Relaxed structures from a DFT study of Nb on C's site in SiC (F-43m)

They can include metastable forms and reference structures, such as a clean host or a free molecule. Learned potentials proposed many of the starting structures, and made any amorphous part.

A periodic cell (C35NbSi36, charge +4, atomic moments summing to 0.6 μB), relaxed in r2SCAN with forces of up to 0.53 eV/Å left:
72
Lattice="0 -4.3567 8.7134 8.7134 0 4.3567 -4.3567 8.7134 0" pbc="T T T"
Si 0.025 0.057 0.027
C -1.186 3.339 1.052
Nb 1.858 1.875 1.872
Si -0.414 2.237 2.242
Si -2.239 4.403 2.187
Si 0.052 6.491 2.193
Si 2.346 -0.436 2.349
C 1.043 -1.165 3.33
C -1.197 1.052 3.335
C 3.272 1.069 3.261
C 1.084 3.263 3.254
C -1.094 5.447 3.265
C 3.285 5.465 3.281
C 1.105 7.62 3.263
Si 6.506 2.18 4.336
Si -0.026 -0.002 4.378
Si 4.398 -0.044 4.386
Si -0.036 4.374 4.377
Si 4.358 4.362 4.36
Si -2.176 6.481 4.418
Si 2.202 6.556 4.361
Si 2.183 2.189 4.492
C 3.268 -1.097 5.445
C 1.068 1.098 5.436
C 5.437 1.095 5.44
C -1.091 3.252 5.437
C 1.124 5.432 5.407
C 5.419 5.466 5.441
C 3.285 3.278 5.458
C -3.283 5.424 5.462
C 3.282 7.656 5.472
Si -0.034 -2.177 6.498
Si 2.187 0.037 6.496
Si 6.498 -0.022 6.535
Si -0.013 2.181 6.544
Si 4.367 2.183 6.545
Si -2.181 4.325 6.513
Si 2.177 4.357 6.539
Si 0.046 6.524 6.487
Si 4.32 6.511 6.533
C 1.05 -1.033 7.529
C -1.016 5.397 7.531
C 5.432 -1.107 7.621
C -1.098 1.082 7.608
C 3.263 1.092 7.611
C -3.247 3.289 7.649
C 1.092 3.259 7.61
C 5.438 3.275 7.63
C 3.254 5.436 7.621
Si 2.255 -2.118 8.311
Si 6.542 -2.182 8.694
Si -0.015 0.012 8.691
Si 4.373 0.023 8.668
Si -2.189 2.146 8.692
Si 2.192 2.193 8.695
Si 0.038 4.343 8.699
Si 4.34 4.353 8.714
Si 6.473 2.183 8.753
C 5.475 -3.286 9.789
C 3.264 -1.116 9.78
C 7.599 -1.09 9.787
C 1.095 1.084 9.771
C 5.405 1.078 9.83
C -1.027 3.188 9.763
C 3.268 3.264 9.805
Si 4.501 -2.187 10.877
Si 6.532 0.003 10.879
Si 2.195 0.141 10.881
Si 4.356 2.204 10.901
Si 2.208 4.346 10.898
C 7.629 -3.237 11.991
C 5.441 -1.074 11.979

A periodic cell (C35NbSi36, charge -1), relaxed in r2SCAN with forces of up to 0.73 eV/Å left:
72
Lattice="0 -4.3567 8.7134 8.7134 0 4.3567 -4.3567 8.7134 0" pbc="T T T"
C -1.065 3.252 1.083
Si 0.128 2.032 2.038
Si -2.16 4.328 2.183
Si 2.163 4.382 2.198
Si -0.031 6.535 2.188
Si 2.36 -0.035 2.525
C 1.101 3.242 3.234
C -1.055 1.085 3.256
C -1.095 5.425 3.277
C 3.239 5.447 3.285
C 1.065 7.619 3.278
C 1.084 -1.129 3.35
C 3.38 1.148 3.437
Si 3.85 8.442 4.07
Si -2.153 2.176 4.342
Si -0.007 4.317 4.337
Si -0.012 0.016 4.376
Si 4.417 0.003 4.441
Si 2.181 2.225 4.384
Si 6.52 2.213 4.362
Si 4.336 4.368 4.37
Si -2.173 6.5 4.393
Si 2.109 6.479 4.371
C 1.081 1.125 5.437
C -1.101 3.263 5.443
C 3.269 -1.087 5.458
C 5.49 1.103 5.488
C 3.263 3.294 5.478
C -3.301 5.442 5.455
C 1.039 5.406 5.455
C 5.431 5.428 5.475
C 3.151 7.522 5.499
Si -0.012 -2.167 6.54
Si 4.34 -2.181 6.543
Si 2.178 0.047 6.502
Si -0.021 2.191 6.537
Si 4.361 2.196 6.543
Si -2.209 4.363 6.492
Si 6.548 0.008 6.57
Si 2.161 4.37 6.553
Si 4.36 6.538 6.552
C 5.432 -1.08 7.629
C 1.072 -1.008 7.576
C -1.107 1.105 7.625
C 3.262 1.109 7.614
C -3.319 3.212 7.577
C 1.058 3.276 7.628
C 5.45 3.269 7.635
C -1.116 5.459 7.607
C 3.252 5.457 7.636
Si 6.52 -2.161 8.718
Si 2.334 -1.858 8.659
Si -0.021 0.019 8.721
Si 4.396 0.074 8.705
Si -2.211 2.13 8.736
Si 2.151 2.181 8.702
Si -0.019 4.384 8.717
Si 4.336 4.357 8.708
Nb 1.591 -3.955 9.138
C 5.384 -3.237 9.777
C 7.608 -1.074 9.813
C 3.353 -0.929 9.841
C 1.069 1.101 9.808
C 5.461 1.129 9.796
C -1.094 3.26 9.823
C 3.23 3.269 9.778
Si 2.092 4.358 10.83
Si 4.331 -2.152 10.9
Si 6.518 0.022 10.895
Si 4.312 2.168 10.869
C 7.473 -3.219 11.866
C 5.432 -1.059 11.991

A periodic cell (C35NbSi36, charge +4, net moment 1 μB), relaxed in HSE06 with forces of up to 0.32 eV/Å left:
72
Lattice="0 -4.3567 8.7134 8.7134 0 4.3567 -4.3567 8.7134 0" pbc="T T T"
Si 0.028 0.064 0.029
C -1.188 3.339 1.052
Nb 1.871 1.881 1.884
Si -0.415 2.231 2.237
Si -2.241 4.404 2.186
Si 0.058 6.488 2.192
Si 2.363 -0.443 2.366
C 1.082 3.253 3.245
C 1.046 -1.163 3.331
C -1.2 1.052 3.337
C 3.268 1.071 3.259
C -1.093 5.447 3.263
C 3.284 5.466 3.281
C 1.105 7.622 3.262
Si 6.506 2.179 4.337
Si -0.027 0 4.377
Si 4.397 -0.042 4.385
Si -0.034 4.369 4.372
Si 4.357 4.363 4.36
Si -2.176 6.476 4.42
Si 2.203 6.558 4.361
Si 2.181 2.193 4.492
C 3.267 -1.096 5.442
C 1.066 1.1 5.436
C 5.436 1.094 5.439
C -1.093 3.251 5.434
C 1.125 5.431 5.4
C 5.418 5.469 5.44
C 3.285 3.279 5.458
C -3.283 5.42 5.464
C 3.286 7.665 5.467
Si -0.034 -2.179 6.498
Si 2.185 0.039 6.494
Si 6.497 -0.021 6.535
Si -0.014 2.184 6.545
Si 4.365 2.182 6.546
Si -2.181 4.324 6.514
Si 2.177 4.36 6.538
Si 0.048 6.523 6.481
Si 4.32 6.518 6.53
C 1.049 -1.031 7.526
C -1.013 5.397 7.527
C 5.43 -1.108 7.62
C -1.1 1.084 7.61
C 3.261 1.09 7.613
C 1.093 3.261 7.611
C 5.437 3.273 7.629
C 3.256 5.439 7.619
C -3.251 3.296 7.656
Si 2.248 -2.125 8.308
Si 6.543 -2.18 8.693
Si -0.016 0.01 8.691
Si 4.367 0.017 8.67
Si -2.19 2.151 8.694
Si 2.192 2.195 8.696
Si 0.038 4.347 8.698
Si 4.34 4.354 8.712
Si 6.467 2.181 8.756
C 5.478 -3.287 9.789
C 3.255 -1.127 9.78
C 7.6 -1.089 9.788
C 1.098 1.08 9.77
C 5.398 1.075 9.832
C -1.025 3.191 9.765
C 3.269 3.265 9.806
Si 4.502 -2.186 10.876
Si 6.531 0.005 10.88
Si 2.197 0.135 10.882
Si 4.357 2.207 10.904
Si 2.211 4.349 10.899
C 7.634 -3.241 11.996
C 5.441 -1.075 11.98

A periodic cell (C35NbSi36, charge +4, net moment 1 μB), relaxed in DD-RSH-CAM with forces of up to 0.25 eV/Å left:
72
Lattice="0 -4.3567 8.7134 8.7134 0 4.3567 -4.3567 8.7134 0" pbc="T T T"
Si 0.027 0.062 0.028
C -1.189 3.339 1.051
Nb 1.873 1.883 1.887
Si -0.415 2.231 2.237
Si -2.241 4.404 2.185
Si 0.058 6.488 2.191
Si 2.364 -0.442 2.367
C 1.082 3.254 3.245
C 1.045 -1.163 3.331
C -1.201 1.051 3.338
C 3.269 1.071 3.26
C -1.093 5.447 3.262
C 3.285 5.466 3.281
C 1.105 7.622 3.262
Si 6.506 2.178 4.337
Si -0.026 0.001 4.376
Si 4.397 -0.042 4.385
Si -0.035 4.368 4.371
Si 4.357 4.363 4.36
Si -2.176 6.476 4.42
Si 2.202 6.558 4.361
Si 2.181 2.193 4.492
C 3.267 -1.096 5.443
C 1.066 1.1 5.436
C 5.435 1.094 5.439
C -1.093 3.25 5.434
C 1.125 5.43 5.4
C 5.417 5.469 5.44
C 3.286 3.279 5.459
C -3.283 5.42 5.464
C 3.286 7.664 5.466
Si -0.034 -2.179 6.497
Si 2.185 0.039 6.494
Si 6.497 -0.02 6.534
Si -0.014 2.184 6.545
Si 4.365 2.181 6.546
Si -2.181 4.324 6.514
Si 2.177 4.36 6.538
Si 0.048 6.523 6.481
Si 4.321 6.518 6.53
C 1.048 -1.031 7.525
C -1.013 5.397 7.527
C 5.43 -1.108 7.62
C -1.099 1.084 7.61
C 3.26 1.09 7.613
C 1.093 3.261 7.611
C 5.437 3.273 7.629
C 3.256 5.439 7.619
C -3.251 3.295 7.655
Si 2.248 -2.124 8.308
Si 6.543 -2.179 8.692
Si -0.016 0.01 8.691
Si 4.366 0.016 8.67
Si -2.19 2.151 8.695
Si 2.192 2.195 8.696
Si 0.038 4.347 8.699
Si 4.34 4.354 8.712
Si 6.467 2.181 8.756
C 5.479 -3.287 9.789
C 3.256 -1.127 9.78
C 7.601 -1.089 9.788
C 1.098 1.081 9.77
C 5.397 1.075 9.832
C -1.025 3.191 9.764
C 3.269 3.265 9.806
Si 4.502 -2.186 10.876
Si 6.53 0.005 10.88
Si 2.196 0.135 10.882
Si 4.356 2.206 10.903
Si 2.211 4.349 10.899
C 7.634 -3.241 11.996
C 5.442 -1.074 11.981
